Calculated properties

rhombohedral germanium(II) telluride / PBEsol / harmonic average of the effective mass of holes over crystal directions 0.122 m_0 / G_H 33.52 GPa / E_Hill 80.29 GPa / C11 106.8 GPa / C12 18.85 GPa; vs measured: hole mass 0.3 m_e (2e+20 carriers per cm³, density-of-states), shear modulus 23.4 GPa (ultrasonic pulse-echo time of flight), Young's modulus 58.5 GPa (rhombohedral, ceramic, 300 K, derived from ultrasonic sound velocities)
α-titanium [P63/mmc] / PBEsol / ρ_0λ averaged over transport directions 11.42 10⁻¹⁶ Ω m² / basal-plane ρλ 12.39 10⁻¹⁶ Ω m² / ρλ figure of merit for c-axis transport 9.872 10⁻¹⁶ Ω m² / isotropic Poisson ratio (VRH) 0.332 / v_L (polycrystal) 6.150 km/s / aggregate shear-wave velocity V_S 3.086 km/s; vs measured: Poisson's ratio 0.321 (293 K), longitudinal speed of sound 5.99 km/s (298 K), transverse speed of sound 3.125 km/s (298 K)
Pt2Al3 [P-3m1], cell parameters taken from Pt2Cu3 / LDA / N(E) within ~0.2 eV of E_F 0.161 states/eV per atom
ordered Zn0.25Cd0.75O [Pm-3m] / PBEsol / G_H 51.62 GPa / E_Hill 139.2 GPa / maximum phonon frequency at Γ (simulation cell) 422.8 1/cm / isotropic Poisson ratio (VRH) 0.348 / v_L (polycrystal) 5.319 km/s / aggregate shear-wave velocity V_S 2.567 km/s
zinc-blende Sn0.5Si0.5 / HSEsol / calculated E_g 1.05 eV
xenotime-type scandium orthoarsenate / PBEsol / density 4.385 g/cm3 / mean NN distance 1.779 Å / cell parameter a 6.739 Å / c lattice constant 6.132 Å / ⟨d⟩ from the Sc site to its 8 NNs 2.219 Å; vs measured: a = 6.71, c = 6.113 Å (zircon)
molybdenum monophosphide [P-6m2], +4.5% biaxial strain in (10-10), no Poisson relaxation / PBEsol (remark: without LO-TO splitting) / top zone-centre optical mode 358 1/cm; vs measured: unstrained MoP (P-6m2): highest zone-centre phonon 409 cm⁻¹ (single crystal, Raman at room temperature)
TaSiC2 [P3m1] / PET-MAD-S 1.6 (machine-learned potential) / bulk modulus K 209 GPa